First-principles data

DFT-r2SCAN gives orthorhombic Ba6NaCd2In3 in Immm, No. 71 (+2% equibiaxial strain in (010)) a lattice constant a of 6.163 Å, a lattice constant b of 8.449 Å, a lattice constant c of 18.52 Å, a density of 4.876 g/cm³, a mean distance to the nearest neighbour of 3.691 Å and a shortest distance from Na to its first shell of neighbours of 3.806 Å. DFT-r2SCAN gives tetragonal ordered Mg0.5Hg0.5S in P-4m2, No. 115 (under uniaxial strain of -3% in the [100] direction, other dimensions fixed) an energy relative to the unstrained cell of 6.453 meV/atom and a uniaxial stress, positive in tension of -2.810 GPa. DFT-PBEsol predicts that rhombohedral K2TlAsCl6 in R3, No. 146 (+0.8% equibiaxial strain in (11-20)) has a volume of 30.8 Å³ per atom. PET-OMAD-S (machine-learned potential) predicts that WPt2Al in P4/mmm has a formation energy of -0.55 eV per atom. DFT-PBEsol predicts that tetragonal FrCsAt2 in P4/mmm, No. 123 (+0.8% equibiaxial strain in (001)) (remark: without LO-TO splitting) has a highest zone-center phonon frequency of 52 cm⁻¹. DFT-PBEsol predicts that orthorhombic Mo2IrCuAl2 in F222, No. 22 (remark: without LO-TO splitting) has a highest zone-center phonon frequency of 377 cm⁻¹. DFT-HSE06 predicts that orthorhombic Ni6FeSb in Cmmm, No. 65 has a density of states within about 0.2 eV of the Fermi level of 0.224 states/eV per atom, a spin polarisation near the Fermi level of -11.03 % and a largest spin moment on one atom of 3.560 μB. AM05 gives tetragonal Ir2PtNi in I-4m2, No. 119 a volume of 13.3 Å³ per atom. DFT-PBEsol predicts that orthorhombic ordered Ba0.5Ca0.5AgSn in Imm2, No. 44 has a volume of 26.4 Å³ per atom. DFT-HSE06 gives orthorhombic V5Pd in Cmmm, No. 65 (under uniaxial strain of -0.75% in the [001] direction) (remark: without LO-TO splitting) a highest zone-center phonon frequency of 306 cm⁻¹. HSE12s gives trigonal MoRuIrO6 in P3m1, No. 156 (+0.5% equibiaxial strain in (0001)) a density of states within about 0.2 eV of the Fermi level of 0.167 states/eV per atom, a spin polarisation near the Fermi level of 29.31 %, a largest spin moment on one atom of 1.404 μB, an energy relative to the unstrained cell of 0.985 meV/atom and a mean in-plane stress, positive in tension of 3.364 GPa. optB88-vdW gives trigonal RuCo3Ni2 in P3m1, No. 156 a net magnetic moment of 0.93 μB per atom. PET-MAD-S 1.6 (machine-learned potential) predicts that tetragonal NaCd2GaSe4 in I-42m, No. 121 has a shear modulus (Hill average) of 12.22 GPa, a Young's modulus (Hill average) of 33.33 GPa, an elastic constant C11 of 59.06 GPa, an elastic constant C12 of 35.20 GPa, an elastic constant C13 of 36.25 GPa and an elastic constant C33 of 41.26 GPa. DFT-r2SCAN gives trigonal GeZr2C3 in P3m1, No. 156 a computed band gap of 0.89 eV. DFT-HSE06 gives rhombohedral CdGaBiTe in R3m, No. 160 a computed band gap of 0.00 eV. PET-OMat-S (machine-learned potential) gives HfIr2Cu in I4/mmm a volume of 15.3 Å³ per atom. HSE12s predicts that cubic NbCo2 in Fd-3m, No. 227 has a computed band gap of 0.00 eV. In experiments on it, the band gap is 0 eV (MgCu2 type, a metal, no gap). DFT-r2SCAN predicts that orthorhombic BaYAgTe3 in Cmcm, No. 63 has a lattice constant a of 4.531 Å, a lattice constant b of 15.11 Å, a lattice constant c of 11.50 Å, a density of 6.048 g/cm³ and a mean distance to the nearest neighbour of 2.966 Å. When BaYAgTe3 (Cmcm) is measured, a = 4.477, b = 14.856, c = 11.336 Å (diffraction, on the paper's own axes). DFT-r2SCAN gives PbCd3S2Te2 in P3m1 (on the lattice of HgCd3S2Te2) a lowest optical phonon at the zone centre (negative if imaginary) of -25.66 cm⁻¹. mBEEF predicts that tetragonal zinc silicate in I-42m, No. 121 (under uniaxial strain of +0.5% in the [001] direction) has an energy relative to the unstrained cell of 0.007 meV/atom and a uniaxial stress, positive in tension of 0.218 GPa. r2SCAN0 gives tetragonal Ba2Sr2As2O in I4/mmm, No. 139 a computed band gap of 2.08 eV. SevenNet-0 (machine-learned potential) predicts that orthorhombic Ga4PNSb2 in Pmm2, No. 25 (remark: doubtful: it relaxed to a cell whose proportions differ from the given one's by over 8%) has a bulk modulus of 44 GPa. WC predicts that cubic LiScAuAl in F-43m, No. 216 has a computed band gap of 0.42 eV. DFT (LDA) predicts that orthorhombic BaIn2S2Se2 in Cccm, No. 66 has a mean electron effective mass of 0.24 electron masses. CHGNet 0.3.0+D3(BJ) (machine-learned potential) gives tetragonal CuGaI4 in I-4, No. 82 (0.5 GPa) a lowest optical phonon at the zone centre (negative if imaginary) of 36.81 cm⁻¹. r2SCAN+D3(BJ) predicts that rhombohedral YZnPS in R-3m, No. 166 has a formation energy of -1.41 eV per atom. DFT-PBEsol gives rhombohedral Ag2HfI6 in R-3, No. 148 (remark: doubtful: it includes the strain energy of another functional's geometry) a formation energy of -0.77 eV per atom. DFT-PBEsol predicts that rhombohedral Sr3Bi2Se4Te2 in R-3m, No. 166 (remark: doubtful: it includes the strain energy of another functional's geometry) has a formation energy of -1.22 eV per atom. PET-MAD-S 1.6 (machine-learned potential) gives orthorhombic ordered Mg0.75Zn0.25O in Cmmm, No. 65 (6 GPa) a volume of 9.1 Å³ per atom. DFT (LDA) predicts that trigonal SrLaAu2Sb2 in P-3m1, No. 164 has a formation energy of -0.94 eV per atom. DFT-HSE06 predicts that cubic CaAgSb in F-43m, No. 216 has a computed smallest direct gap of 0.788 eV and a hole mass (harmonic mean over directions) of 0.096 m_e. In the lab, CaAgSb (Pnma) shows a hole mass of 0.5 m_e (polycrystal, 323 K, Seebeck and Hall data). DFT-r2SCAN gives monoclinic Rb2CaSnO4 in P2/m, No. 10 a volume of 16.0 Å³ per atom.